Calculated properties

We ran r2SCAN on Sb<sub>4</sub>SeTe<sub>5</sub> (No. 12) (remark: doubtful: it includes the strain energy of another functional's geometry) and found that its formation energy from the elements is -0.16 eV atom⁻¹.
Experimentally, LiH2OCl (Cmcm) has a formation enthalpy of -712.5 kJ/mol, or -1.477 eV/atom (powder, 298.15 K, National Bureau of Standards evaluation of thermochemical measurements). When LiH2OCl (Cmcm) is calculated with SevenNet-0 (machine-learned potential), the formation energy from the elements is -1.42 eV atom⁻¹.